Simulation summary

- TaNbAsP [Imm2], 3 + 3 superlattice: DFT-PBEsol volume 16.3 Å³ per atom
- InGaAl2N4 [I-4], 1 + 1 superlattice: AM05 volume 11.8 Å³ per atom
- SrBaHf2O6 [P4/mmm]: DFT-r2SCAN volume 14.1 Å³ per atom
- SnZrSe<sub>2</sub>S<sub>2</sub> [#65], 1 + 1 superlattice: DFT-PBEsol volume 24.6 Å³ per atom
- AlMnSi [#129]: DFT-PBEsol volume 13.7 Å³ per atom
- GaInAg<sub>2</sub>Se<sub>4</sub> [#82], 1 + 1 superlattice: DFT-PBEsol volume 25.8 Å³ per atom
- OsRu [#187], 3 + 3 superlattice: PET-OMat-S (machine-learned potential) volume 14.1 Å³ per atom
- Co<sub>3</sub>Mn [#25]: DFT-PBE (remark: doubtful) volume 10.7 Å³ per atom
- C15 Ni<sub>2</sub>Y: DFT-PBEsol volume 14.7 Å³ per atom [measured: volume = 15.26 Å³/atom (diffraction)]
- Cd2MnNiO4 [P3m1], 1 + 1 superlattice: DFT (LDA) (remark: not the ground state) volume 13.2 Å³ per atom
- WN [P63/mmc]: PET-OMat-S (machine-learned potential) volume 10.2 Å³ per atom [measured: WN (P-6m2): volume = 10.23 Å³/atom (diffraction)]
- CsCl-type AuMg: PBE+D4 volume 17.3 Å³ per atom [measured: volume = 17.31 Å³/atom (diffraction)]
- Mo: DFT-PBE volume 15.8 Å³ per atom [measured: volume = 15.59 Å³/atom (diffraction)]
- PdNiSi<sub>2</sub> [#11]: DFT-PBE volume 13.7 Å³ per atom
- Sn<sub>2</sub>KCsP<sub>2</sub> [#156], 2 + 2 superlattice: DFT-r2SCAN volume 31.7 Å³ per atom
- SrBa<sub>3</sub>Sb<sub>2</sub> [#71]: MACE-MPA-0 (machine-learned potential) volume 42.2 Å³ per atom
- AlIn<sub>3</sub>As<sub>2</sub>P<sub>2</sub> [#38], 1 + 1 superlattice: DFT-PBE volume 26.4 Å³ per atom
- RhPt [P4/mmm], 1 + 1 superlattice: PET-OMat-S (machine-learned potential) volume 14.8 Å³ per atom
- WMoGe<sub>2</sub>Si<sub>2</sub> [#99], 1 + 1 superlattice: DFT-PBE volume 14.5 Å³ per atom
- Ga<sub>3</sub>InAs<sub>2</sub>SbP [#6], 1 + 1 superlattice: DFT-PBEsol volume 24.8 Å³ per atom
- HgGeO3 [R-3c]: DFT-PBEsol volume 10.8 Å³ per atom
- Ni<sub>2</sub>PtPdCo<sub>2</sub>Fe<sub>2</sub> [#160], 1 + 1 superlattice: EAM (force field) volume 12.1 Å³ per atom
- Co<sub>2</sub>WMoTa<sub>4</sub> [#129], 2 + 2 superlattice: PET-OMat-S (machine-learned potential) volume 15.8 Å³ per atom
- TaNbW2C2N2 [Pm], 2 + 2 superlattice: DFT-PBEsol volume 10.5 Å³ per atom